Calculations on Au$_{Mg}$ (site 1 of 2) in clinopyroxene MgGeO$_{3}$ (C2/c, #15) (1 of 8 replaced) with DFT (r2SCAN) yield a calculated widest gap near the Fermi level of 1.145 eV and a calculated gap between filled and empty levels of 0.657 eV. In the lab, undoped MgGeO3 (Pbca) shows an optical gap of 5.68 eV (polycrystal, 295 K, diffuse reflectance).
With DFT (LDA), we obtain for Zn4S2SeTe (Pm) (under -2.4% of biaxial strain in the (001) plane ({10-10} on the underlying hexagonal axes)) a calculated widest gap near the Fermi level of 0.456 eV and a calculated gap between filled and empty levels of 0.456 eV.